C8H7BrO (Cc): calculated and measured properties

Volume: expt.: 11.18 Å³/atom (173 K, diffraction) | calculated: r²SCAN+rVV10 10.52 Å³/atom